Simulation summary

Crystal; Symmetry; observed; Method; Mean atomic volume [Å3/atom]
CsCuH4; P4/mmm, no. 123; -; r²SCAN; 18.9
Li2Mn2GaTe5; C2/m; -; r²SCAN; 30.4
Sc6NiSi2; P-62m, no. 189; -; PBE; 19.9
YAgTe2; R-3m, no. 166; -; HSEsol; 28.1
Na2YBiS4; C2, no. 5; -; r2SCAN+rVV10; 22.5
ordered Sr0.8Ca0.2O; I4/m, no. 87; -; HSEsol; 16.0
ordered Mg0.5Zn0.5O; I-42d, no. 122; -; HSE06; 11.9
Sr2NiSi; P63/mmc, no. 194; -; r²SCAN; 30.5
TlAuSe; Cmcm, no. 63; -; r2SCAN+rVV10; 28.1
LiCa10Al; I4/mmm, no. 139; -; r²SCAN; 37.9
CrB2; R-3m, no. 166; CrB2 (P6/mmm): volume 7.82 Å³/atom (diffraction); r²SCAN; 7.7
Li3CaVN3; R-3; -; r2SCAN+rVV10; 11.2